Calculated properties

crystal; space group; case; theory; remark; result; measured
monoclinic CrCl3; -; -; r²SCAN+U+rVV10; -; "lattice constant a 5.976 Å; lattice constant b 10.345 Å; lattice constant c 6.086 Å; cell angle β 108.55 degrees"; a = 5.959, b = 10.321, c = 6.114 Å (monoclinic layered, 298 K, single crystal diffraction, on the paper's own axes)
P-phase NaNbO3; Pbcm; on the r2SCAN structure; HSE06 with spin-orbit coupling; -; computed least direct gap 3.85 eV; smallest direct gap 4.45 eV (295 K, spectroscopic ellipsometry)
delafossite LaCuO2; R-3m; -; LDA; the highest polar mode's; TO phonon at Γ 651 cm⁻¹; -
rock-salt SnTe; Fm-3m, #225; -; HSE06; -; volume 32.1 Å³ per atom; volume 31.55 Å³/atom (diffraction)